TiSiO$_{4}$ in Pnc2, orthorhombic | HSE06 | calculated minimum direct energy gap: 4.442 eV
Ge2N2O in Cmc21, +2% uniaxial strain along [010], other dimensions held | GLLB-SC | calculated minimum direct energy gap: 4.786 eV
TlLa$_{2}$RbSe$_{4}$ in P$\bar{6}$m2, hexagonal | HSE06 | calculated minimum direct energy gap: 3.237 eV
Al$_{2}$Ga$_{3}$In$_{2}$P$_{7}$ in R3m, rhombohedral, at the lattice parameters of In$_{2}$Ga$_{3}$Al$_{2}$As$_{7}$ | vdW-DF-C09 | calculated minimum direct energy gap: 0.480 eV
LuSc2AlN4 in R3m | rVV10 | calculated minimum direct energy gap: 1.320 eV
cubic perovskite AlLaO$_{3}$ | GW (G₀W₀@HSE06) | calculated minimum direct energy gap: 5.540 eV [observed: AlLaO3 (R-3c): band gap = 5.6 eV (single crystal, optical measurement)]
PbSi$_{5}$ in C2/m, monoclinic, (001) in-plane biaxial strain of +1.2% | r²SCAN | calculated minimum direct energy gap: 0.250 eV
HgCd$_{2}$MgSSe$_{3}$ in Pm, monoclinic | PBEsol | calculated minimum direct energy gap: 0.472 eV
HfScYMgO$_{6}$ in R3, rhombohedral, (0001) in-plane biaxial strain of -3.6% | HSE06 | calculated minimum direct energy gap: 6.421 eV
Zn$_{2}$Hg$_{2}$CdS$_{5}$ in I$\bar{4}$m2, tetragonal, at the lattice parameters of CdHg$_{2}$Zn$_{2}$Se$_{5}$ | HSE06 | calculated minimum direct energy gap: 1.217 eV
MgSnCl6 in R-3 | HSE06 | calculated minimum direct energy gap: 3.676 eV | harmonic average of the effective mass of holes over crystal directions: 1.070 m_0 | shear modulus (VRH average): 18.48 GPa | VRH-averaged elastic modulus E: 44.35 GPa | elastic stiffness constant C$_{11}$: 41.96 GPa | elastic stiffness constant C$_{12}$: 6.27 GPa
HgCd$_{5}$Se$_{3}$Te$_{3}$ in P3m1, trigonal | HSE06 | calculated minimum direct energy gap: 0.686 eV | harmonic average of the effective mass of holes over crystal directions: 0.232 m_0
Ca$_{3}$S$_{2}$BrCl in Cm, monoclinic | HSE06 | calculated minimum direct energy gap: 4.506 eV | shear modulus (VRH average): 19.32 GPa | VRH-averaged elastic modulus E: 48.28 GPa | Poisson's ratio (Hill): 0.250 | polycrystalline longitudinal sound velocity: 4.753 km s⁻¹ | polycrystalline shear wave velocity: 2.746 km s⁻¹
BiSeBr in P2$_{1}$/m, monoclinic, +3.38% shear deformation between [010] and [100] | HSE06+D3 | calculated minimum direct energy gap: 2.340 eV | strain energy: 0.490 meV/atom | shearing stress (τ): 0.141 GPa [observed: BiSeBr (Pnma): smallest direct gap = 1.54 eV (film, room-temperature photoluminescence peak)]
Mg$_{2}$NaKGe$_{4}$O$_{10}$F$_{2}$ in C2/m, monoclinic | HSE06 | calculated minimum direct energy gap: 5.370 eV
Pb$_{3}$Zn$_{2}$BaS$_{6}$ in C2/m, monoclinic | RS-DDH | calculated minimum direct energy gap: 1.544 eV